Computed values

compound; symmetry; system; method; remark; result; observed
potassium indium hydride K2InH5; P4/mmm; -; DFT-LDA; -; "single-crystal elastic constant C33 72.60 GPa; single-crystal elastic constant C44 12.95 GPa; ν_VRH 0.247; vL (polycrystal) 3.836 km/s; transverse sound velocity vt of the polycrystalline aggregate 2.224 km/s; elastic-constant Debye temperature TD 291.1 K"; -
indium antimonide In2Sb5; R-3m; -; RPA@r2SCAN; doubtful: it includes the strain energy of another functional's geometry; E_form 0.15 eV atom⁻¹; -
Al2In3As3Sb2; Imm2; -; PET-OMat-S (machine-learned potential); without LO-TO splitting; highest optical phonon frequency at Γ 324 cm-1; -
YLaSiN2O2; P3m1; -; LAK; -; E_form -2.21 eV atom⁻¹; -
Ga2In2STe5; Cm; +4.5% biaxial strain in the (100) plane, other dimensions held; hybrid DFT (HSE06); -; "mean nearest-neighbour distance 2.617 angstrom; shortest S–X distance (X in the first shell) 2.527 angstrom; distance from S to its farthest first-shell neighbor 2.619 angstrom"; -
Y2O2Te; I4/mmm; -; DFT-LDA; -; CBM effective mass 1.94 m_e; -
Fe6ZnSi; P-6m2; -; MS2; -; "near-Fermi-level density of states (DOS, window half-width ≈ 0.2 eV) 0.738 states/eV per atom; near-EF spin polarization -22.92 %; maximum local spin moment 2.243 Bohr magnetons"; -
CrAs2Se6; R3; +0.8% biaxial strain in the (0001) plane; HSEsol; -; maximum local spin moment 3.015 Bohr magnetons; -
tungsten chromium oxide W3CrO12; Cm; -; hybrid DFT (HSE06); doubtful: the cells may differ in a second way, such as a distortion that only some of them made, so their differences needn't come from the stated change; calculated smallest direct gap 2.303 eV; -
Ba3Ag3AuIn2; Cm; -; DFT (PBEsol); -; atomic volume 28.7 Å^3/atom; -
half-Heusler SnPtMg; -; -; MACE-MPA-0 (machine-learned potential); -; lowest zone-center optical phonon frequency (negative if imaginary) 130.7 cm-1; -
LuMn2Sn2; I4/mmm; -3% biaxial strain in the (100) plane; hybrid DFT (HSE06); not the ground state; atomic volume 22.4 Å^3/atom; -
silver aluminum bismuth selenide AgAl3Bi2Se2; P-4m2; -; hybrid DFT (HSE06); -; calculated smallest direct gap 0.383 eV; -
CrTi4C2N3; R3m; -; r2SCAN-L; -; "near-Fermi-level density of states (DOS, window half-width ≈ 0.2 eV) 0.242 states/eV per atom; near-EF spin polarization -25.70 %; maximum local spin moment 2.368 Bohr magnetons"; -
beta-GaS; P63/mmc; +4.5% shear strain between [11-20] and [1-100]; r2SCAN+rVV10; -; calculated smallest direct gap 2.213 eV; unstrained GaS (P63/mmc): smallest direct gap = 2.92 eV (modulated reflectance at room temperature)
tantalum tungsten aluminum carbide TaW2AlC2; P63/mmc; -; PET-OMat-S (machine-learned potential); -; "single-crystal elastic constant C44 139.2 GPa; ν_VRH 0.283; vL (polycrystal) 5.442 km/s; transverse sound velocity vt of the polycrystalline aggregate 2.992 km/s; elastic-constant Debye temperature TD 425.1 K"; -